PET-OMat-S (machine-learned potential) predicts that Li2O (space group P42/mnm) (-2.4% biaxial strain in the (110) plane) has a volume of 9 Å³ per atom. As measured, unstrained Li2O (Fm-3m) has a volume of 8.18 Å³/atom (diffraction).

mBEEF predicts that Mn4TiNb (space group F-43m) (remark: doubtful) has a volume of 13 Å³ per atom.

DFT-LDA gives SrTiF5 (space group C2/c) (at 6 GPa) a volume of 12 Å³ per atom.

MS-B86bl predicts that CaBa (space group P6_3/mmc) has a volume of 55 Å³ per atom.

HSE06+D3(BJ) predicts that Sn3TiSSe7 (space group P3m1) has a volume of 23 Å³ per atom.

r2SCAN meta-GGA gives Ge2SSe3 (space group C2) a volume of 27 Å³ per atom.

PET-OMat-S (machine-learned potential) predicts that BiLuO3 (space group R-3) has a volume of 15 Å³ per atom.

PET-OMat-S (machine-learned potential) predicts that HfZrSi4C6 (space group Cm) has a volume of 12 Å³ per atom.

MS2 predicts that HfGe (space group P6_3/mmc) (started as NiAs type) has a volume of 20 Å³ per atom.

MACE-MPA-0 (machine-learned potential) predicts that ZrAgGa2 (space group P4/mmm) has a volume of 18 Å³ per atom.

SevenNet-l3i5+D3(BJ) (machine-learned potential) predicts that TiAgNaF6 (space group P312) has a volume of 15 Å³ per atom.

TPSS gives Sn2GeSi5 (space group P3m1) (-0.8% biaxial strain in the (0001) plane) a volume of 24 Å³ per atom.

PET-OMAD-S (machine-learned potential) gives CdTlNaTe2 (space group C2/m) a volume of 32 Å³ per atom.

DFT-LDA gives YSi2NbO8 (space group I-4m2) a volume of 11 Å³ per atom.

DFT-LDA gives MnGe4 (space group Im-3m) a volume of 17 Å³ per atom.

vdW-DF3-opt1 predicts that Ca2ICl3 (space group Cm) has a volume of 31 Å³ per atom.

HISS gives Sc5Co4Ni (space group P4/mmm) (+0.8% uniaxial strain along [100]) a volume of 17 Å³ per atom.

HSE06 hybrid DFT predicts that HfTiC2 (space group R-3m) has a volume of 11 Å³ per atom.

PET-MAD-S 1.6 (machine-learned potential) predicts that GaIn2N3 (space group P-3m1) has a volume of 12 Å³ per atom.

GGA-PBEsol predicts that Al2Pt2LaSc (space group P-3m1) (at 8 GPa) has a volume of 18 Å³ per atom.

PET-OMat-S (machine-learned potential) gives SnCdSeTe (space group R-3m) a volume of 28 Å³ per atom.

rMS-RPBEl gives ZnMg3S3Te (space group Pm) (remark: doubtful: the cell isn't fully relaxed) a volume of 25 Å³ per atom.

HSE12 predicts that TiO (space group P-62m) (+4.5% biaxial strain in the (0001) plane) has a volume of 11 Å³ per atom. In experiments on unstrained TiO (Fm-3m), the volume is 9.11 Å³/atom (diffraction).

HSE06 hybrid DFT predicts that Mn2Ni3Y (space group P6/mmm) has a volume of 16 Å³ per atom.

r2SCAN+D3(BJ)-ATM+SOC gives CsAg2Br3 (space group Immm) a volume of 32 Å³ per atom.

MACE-MPA-0 (machine-learned potential) gives AlIr2Sr2Si (space group P4mm) (-1.5% biaxial strain in the (001) plane) a volume of 24 Å³ per atom.

rVV10 predicts that Ga3K3S3Te2Se (space group P31m) has a volume of 30 Å³ per atom.

GGA-PBEsol gives HgSnS2 (space group P-3m1) a volume of 25 Å³ per atom.

rVV10 gives Sb3AsO4F4 (space group P1) a volume of 17 Å³ per atom.

MACE-MPA-0 (machine-learned potential) predicts that ScNa2AsS4 (space group P2/m) has a volume of 21 Å³ per atom.

DFT-LDA predicts that AlAuTe2 (space group I-42d) has a volume of 29 Å³ per atom.

r2SCAN meta-GGA gives Sn2CdMgSb4 (space group I-4) a volume of 35 Å³ per atom.